Simulation summary

[HSE03] BaCeO2F2 [R3m], (11-20) surface, 4.1 Å film: calculated minimum direct energy gap = 3.633 eV
[GGA-PBE] In5P3Sb2 [R3m], (11-20) surface, 4.3 Å film: IP = 5.13 eV
[MACE-MPA-0 (machine-learned potential)] monoclinic InScGaN3 [Cm, monoclinic] (remark: doubtful: the cell and its end members may not have kept one structure): excess enthalpy over a mechanical mixture of Cm InGa2N3 and Cm InSc2N3 = 55.02 meV atom⁻¹
[GGA-PBEsol] Ag5CuSn2 [Pmm2]: ΔH_f = -0.02 eV/atom
[GGA-PBEsol] dyscrasite (Ag3Sb) [Pmm2, orthorhombic], Zn_Ag center (site 2 of 3), biaxial ε_∥ = -0.5% on (001), 8.33% Zn: cell length a = 3.137 Å, cell parameter along the b axis = 4.660 Å, c lattice constant = 5.151 Å, average bond length at the dopant site (12 nearest neighbors) = 2.988 Å, per-atom volume change ΔV/V_0 = 0.294 %
[GGA-PBE] cubic Li8SeS3 [Pm-3m, cubic]: hole conductivity effective mass (directional harmonic mean) = 0.690 m₀, Voigt–Reuss–Hill shear modulus = 31.15 GPa, VRH Young's modulus = 73.75 GPa, maximum phonon frequency at Γ (simulation cell) = 497.2 cm⁻¹, excess enthalpy over a mechanical mixture of Fm-3m Li2S and Fm-3m Li2Se = 5.312 meV atom⁻¹, Poisson's ratio (Hill) = 0.184
[r2SCAN meta-GGA] quartz (silicon(IV) oxide) [P3221, trigonal], (0001) surface plane, film thickness 10.9 Å: IP = 8.70 eV; vs expt.: SiO2 (amorphous): ionisation energy = 9.4 eV
[revPBE+D3(BJ)] LiI [P63mc], Br substituting for I, 1 in 18: calculated maximum gap around the Fermi energy = 4.520 eV, calculated occupied-unoccupied gap = 4.520 eV; vs expt.: LiI (P63mc): optical gap = 6.12 eV (film, exciton spectrum)